Within PBEsol, YSH in P-6m2 (+1.6% biaxial strain in the (11-20) plane) is found to have a cell volume per atom of 14.9 Å^3/atom.
Within r2SCAN, the tantalum niobium carbide TaNb3C4 in #221 is found to have a cell volume per atom of 11.2 Å^3/atom.
B19 VPt (uniaxially strained by +1.6% along [010]) was studied in PBEsol, where its cell volume per atom equals 13.9 Å^3/atom. In the lab, unstrained VPt (P4/mmm) shows a volume of 14.08 Å³/atom (diffraction).
the lanthanum ruthenium rhodium boride LaRu2RhB2 in #65 was studied in BLYP, where its cell volume per atom equals 14.4 Å^3/atom.
Within r2SCAN, InAl3N3As in #156 is found to have a cell volume per atom of 14.3 Å^3/atom.
Within PBEsol+D3, KLiCu2Br4 in I222 (+1% uniaxial strain along [010]) is found to have a cell volume per atom of 24.5 Å^3/atom.
Within r2SCAN, the In-Sn compound In3Sn2 in #164 is found to have a cell volume per atom of 29.0 Å^3/atom.
Sc3Cu2Zn in P4/mmm was studied in rMS-RPBEl, where its cell volume per atom equals 17.9 Å^3/atom.
Within PET-OMat-S (machine-learned potential), the Ca-Mg-Zn-Al compound CaMgZn2Al in #119 ((001) biaxial strain, ε = +1.5%) is found to have a cell volume per atom of 21.2 Å^3/atom.
Within mBEEF, the magnesium palladium silicide Mg2PdSi2 in #127 is found to have a cell volume per atom of 16.4 Å^3/atom.
In4NSbPAs in #8 (uniaxially strained by +1.5% along [010]) was studied in r2SCAN, where its cell volume per atom equals 25.5 Å^3/atom.
Nb2MoS6 in Cm was studied in HSE06+D3(BJ), where its cell volume per atom equals 17.5 Å^3/atom.
the Ta-Ir-Ga compound TaIr2Ga in #139 was studied in MS1, where its cell volume per atom equals 14.8 Å^3/atom.
the thallium lead sulfide Tl2Pb2S3 in #12 ((001) biaxial strain, ε = -1%) was studied in r2SCAN+rVV10+SOC, where its cell volume per atom equals 27.2 Å^3/atom.
Within SOGGA, Au4AgIn in C2/m is found to have a cell volume per atom of 17.3 Å^3/atom.
Within vdW-DF-C09, the barium lead molybdenum oxide BaPbMo2O8 in #82 is found to have a cell volume per atom of 15.5 Å^3/atom.
the calcium indium oxide Ca3In2O6 in #139 (under an applied pressure of 6 GPa) was studied in LDA, where its cell volume per atom equals 13.5 Å^3/atom.
Within HSE06, full-Heusler NbFe2Al in Fm-3m (-2% biaxial strain in the (110) plane) is found to have a cell volume per atom of 12.1 Å^3/atom.
SiSn in R-3m (+0.5% uniaxial strain along [0001]) was studied in GFN1-xTB (tight binding), where its cell volume per atom equals 26.5 Å^3/atom.
the cadmium platinum tin oxide CdPtSn2O6 in #65 was studied in r2SCAN, where its cell volume per atom equals 12.6 Å^3/atom.
the cesium scandium sulfide CsScS2 in #194 (uniaxially strained by -3% along [1-100]) was studied in LDA, where its cell volume per atom equals 23.7 Å^3/atom.
Within SevenNet-0 (machine-learned potential), the actinium copper fluoride AcCuF6 in #12 is found to have a cell volume per atom of 12.9 Å^3/atom.
Within SevenNet-l3i5 (machine-learned potential), MgCdZnSe2S in #1 is found to have a cell volume per atom of 25.5 Å^3/atom.
FeSi2 (iron disilicide) in #140 was studied in PBEsol (remark: not the ground state), where its cell volume per atom equals 12.0 Å^3/atom. When FeSi2 (P4/mmm) is measured, the volume is 12.47 Å³/atom (diffraction).